crystal & symmetry & system & theory & remark & volume [Å³ per atom] & measured \\
\hline
Sn$_{8}$STe$_{7}$ & Pmmm, #47 & -2% biaxial strain in the (100) plane & PBEsol & - & 29.1 & - \\
Li$_{2}$TaPO$_{6}$ & R3, #146 & - & PBE & - & 9.1 & - \\
WMo3N4 & P-6m2 & - & PBEsol & - & 9.9 & - \\
gallium monophosphide (GaP) & P-6m2, #187 & at 1.5 GPa & rev-vdW-DF2 & - & 21.5 & GaP (F-43m) at ambient pressure: volume = 20.24 Å³/atom (diffraction) \\
MgCr4Se8 & R3m & - & PBE & - & 21.4 & - \\
MnFePt$_{6}$ & P4/mmm, #123 & - & PET-OMat-S (machine-learned potential) & - & 15.0 & - \\
InY2AlN4 & P3m1 & - & PW91 & - & 16.0 & - \\
In$_{2}$GeSiO$_{7}$ & Cm, #8 & -1% uniaxial strain along [010] & PBEsol & - & 12.4 & - \\
antiperovskite Mn3GaC & Pm-3m & no spin & PBE & - & 10.8 & Mn3GaC (Pm-3m): volume = 11.83 Å³/atom (diffraction) \\
ScInAlN$_{3}$ & C2/m, #12 & -3.6% biaxial strain in the (100) plane & SevenNet-l3i5 (machine-learned potential) & - & 10.8 & - \\
PbGa$_{5}$P$_{4}$ & R3m, #160 & - & LDA & - & 21.2 & - \\
rubidium auride (RbAu) & Pm-3m, #221 & -1.5% biaxial strain in the (001) plane & revPBE & - & 35.8 & unstrained RbAu (Pm-3m): volume = 34.64 Å³/atom (diffraction) \\
CoCuSn$_{2}$ & Pmn2$_{1}$, #31 & - & PET-OMat-S (machine-learned potential) & - & 17.2 & - \\
WMoS$_{2}$Se$_{2}$ & P-6m2, #187 & +1% uniaxial strain along [1-100] & GFN1-xTB (tight binding) & doubtful: it relaxed to a cell whose proportions differ from the given one's by over 8% & 18.3 & - \\
CrNbS$_{4}$ & Cmmm, #65 & -1.5% biaxial strain in the (001) plane & PBEsol & - & 18.0 & - \\
Al$_{4}$HfZrC$_{5}$ & R3m, #160 & - & PBE & - & 12.0 & - \\
Ni2Cu3Al & Pm & - & EAM (force field) & - & 12.3 & - \\
SnSiGe$_{2}$ & P3m1, #156 & -1.5% uniaxial strain along [1-100] & GFN1-xTB (tight binding) & - & 25.3 & - \\
SiGe$_{9}$ & Imm2, #44 & - & PBEsol & - & 22.7 & - \\
LiInSe2 & I4/mcm & - & LDA & - & 22.0 & - \\
AlGa5N6 & P31m & - & PBE & - & 11.6 & - \\
BaTaPO$_{2}$ & P4/mmm, #123 & - & PBEsol & - & 16.9 & - \\
Mg$_{5}$S$_{4}$Se & R3m, #160 & - & PBE & - & 23.8 & - \\
beta-gallium sesquioxide & C2/m, #12 & -1.5% biaxial strain in the (010) plane & PBEsol & - & 10.4 & unstrained Ga2O3 (C2/m): volume = 10.44 Å³/atom (273 K, diffraction) \\